First-principles data

formula & space group & case & method & remark & result & lab value \\
\hline
zinc-blende GaSb & F-43m & neutral Ga vacancy, 32-atom cell & PBE & - & mean outward shift of the defect site's first shell of neighbours -0.366 Å; largest shift of a host atom 0.366 Å & - \\
orthorhombic HfZrSi2 & No. 26 & (010) surface plane, 5.3 Å thick & PW91 & - & work function 4.01 eV & - \\
ZrMoS4 & P-6m2 & neutral S vacancy (next to 3 Mo), 54-atom cell & GFN1-xTB (tight binding) & - & density of states within about 0.4 eV of the Fermi level 0.250 states/eV per atom & - \\
demicheleite-(Br) (BiSBr) & Pnma & - & LDA & doubtful: it includes the strain energy of another functional's geometry & formation energy -0.75 eV per atom & formation enthalpy -168.2 kJ/mol (powder, 298 K, decomposition pressure measurements) \\
monoclinic In4AlSb5 & No. 8 & (010) surface plane, 4.6 Å thick & vdW-DF-C09 & - & ionization energy 4.83 eV & - \\
norsethite BaMgC2O6 & No. 166 & (11-20) surface plane, 10.1 Å thick & PBE0@PBE & - & calculated band gap 6.72 eV & - \\
CuPt-ordered In2AsSb & - & (11-20) surface plane, 8.9 Å thick & PBEsol+D3(BJ) & doubtful: it includes the strain energy of another functional's geometry & surface energy 0.67 J/m² & - \\
Sn2SiGeO8 & Imm2 & - & MACE-MPA-0+D3(BJ) (machine-learned potential) & doubtful: the cell and its end members may not have kept one structure & energy of mixing from SnGeO4 and SnSiO4 in the I41md structure 1.693 meV/atom & - \\
NaCl-type MgSe & - & - & SevenNet-0 (machine-learned potential) & - & volume 20.9 Å³ per atom & - \\
AlIn4GaSe6 & - & sheet & PBE & - & formation energy -0.58 eV per atom & - \\
trigonal HfZrSe4 & No. 164 & neutral selenium vacancy (V_Se) (next to 3 Hf), simulation box of 24 atoms & PBE+D3(BJ) & - & mean outward shift of the defect site's first shell of neighbours 0.056 Å; largest shift of a host atom 0.057 Å & - \\
Y2Sc3N5 & Immm & (010) surface, 9.3 Å film & PBEsol & - & electron affinity 3.31 eV & - \\